Q: What does PBEsol give for Ti3Co [P63/mmc]?
A: The volume is 14.5 Å³ per atom.

Task: estimate the LDA result for tetragonal Cs2SeI4 [I4/mmm] (-3% biaxial strain parallel to (001)).
Answer: volume 44.0 Å³ per atom

Q: What does PBEsol give for orthorhombic SiO2 (silica) [Ama2]?
A: The volume is 15.4 Å³ per atom.
As measured, SiO2 (P3221) has a volume of 12.54 Å³/atom (diffraction).

Task: estimate the PET-OMat-S (machine-learned potential) result for rhombohedral KNaSn2Br6 [R3].
Answer: volume 37.4 Å³ per atom

Task: estimate the r²SCAN result for orthorhombic ZrRuGa [Imma].
Answer: volume 16.5 Å³ per atom

Task: estimate the BEEF-vdW result for cubic AcSCl [F-43m] (-1% biaxial strain parallel to (111)).
Answer: volume 29.5 Å³ per atom

Task: estimate the LDA result for tetragonal RhCu2Ga [P4/mmm] (+3% uniaxial strain parallel to [110]).
Answer: volume 12.4 Å³ per atom

Task: estimate the r²SCAN result for scheelite-type LuVO4 [I41/a] (-1.2% biaxial strain in the (110) plane).
Answer: volume 11.2 Å³ per atom
In the lab, unstrained LuVO4 (I41/amd) shows a volume of 12.80 Å³/atom (298 K, diffraction).

Q: What does r2SCAN+SOC give for orthorhombic ordered La3Zn1.5Cd0.5 [Amm2]?
A: The volume is 29.5 Å³ per atom.

Q: What does PBEsol give for Mn5Hg3S8 [P3m1] (remark: not the ground state)?
A: The volume is 22.7 Å³ per atom.

Q: What does r²SCAN give for cubic Be5Pt [F-43m] (-1.2% biaxial strain parallel to (001))?
A: The volume is 8.7 Å³ per atom.

Task: estimate the HSE06 result for rhombohedral RbTaO3 (rubidium tantalate) [R-3].
Answer: volume 16.5 Å³ per atom
In the lab, RbTaO3 (C2/m) shows a volume of 16.53 Å³/atom (diffraction).

Q: What does r²SCAN give for tetragonal Li3Ag3In2Al4Se12 [I-4]?
A: The volume is 24.9 Å³ per atom.

Q: What does r²SCAN give for cubic SrMg4Sc [F-43m]?
A: The volume is 27.0 Å³ per atom.

Task: estimate the PET-OMat-S (machine-learned potential) result for α-tin monosulfide.
Answer: volume 25.7 Å³ per atom
As measured, SnS (Pnma) has a volume of 24.31 Å³/atom (diffraction).

Task: estimate the MACE-MPA-0 (machine-learned potential) result for trigonal Ti3Ta3C2N4 [P3m1].
Answer: volume 10.3 Å³ per atom

Task: estimate the PBEsol+D3(BJ) result for rhombohedral GaAl3P2Bi2 [R3m].
Answer: volume 24.8 Å³ per atom

Q: What does PBEsol give for tetragonal KCuGaBO4 [I-4]?
A: The volume is 10.6 Å³ per atom.

Q: What does PBEsol give for monoclinic CuBi2MnO6 [C2/m] (remark: not the ground state)?
A: The volume is 11.9 Å³ per atom.

Q: What does HSE03 give for Pd2Ga3 [P-3m1]?
A: The volume is 16.3 Å³ per atom.

Q: What does HSE06+D3(BJ) give for monoclinic In2BiSbSe4Te2 [Cm]?
A: The volume is 26.9 Å³ per atom.

Task: estimate the r²SCAN result for tetragonal Hf2Ti2CN3 [P4mm].
Answer: volume 10.9 Å³ per atom

Task: estimate the vdW-DF3-opt2 result for orthorhombic Ta3TiCo2 [Fmm2].
Answer: volume 15.0 Å³ per atom

Task: estimate the HSE06 result for orthorhombic BaPtInSn2 [Imm2] (-0.8% biaxial strain parallel to (001)).
Answer: volume 26.8 Å³ per atom

Task: estimate the PBEsol result for monoclinic InAl3N3As [Pm] (at p = 8 GPa).
Answer: volume 13.3 Å³ per atom

Q: What does MACE-MPA-0 (machine-learned potential) give for tetragonal BaCuSn3 [I4mm]?
A: The volume is 27.5 Å³ per atom.

Q: What does HSE06 give for cubic ordered W3Ge0.5Si0.5 [Pm-3]?
A: The volume is 15.0 Å³ per atom.

Q: What does N12 give for Hg2Ge2N3As [C2]?
A: The volume is 16.3 Å³ per atom.

Q: What does r²SCAN give for Mg2Cd3ZnTe6 [P-4m2]?
A: The volume is 33.6 Å³ per atom.

Q: What does PBEsol give for hexagonal SrZnAg [P-6m2]?
A: The volume is 25.0 Å³ per atom.

Q: What does PBEsol give for trigonal Sc2Hf3N4 [P-3m1]?
A: The volume is 12.5 Å³ per atom.

Task: estimate the PET-OMAD-S (machine-learned potential) result for monoclinic ordered Mg0.75Cd0.25Se [Cm].
Answer: volume 26.7 Å³ per atom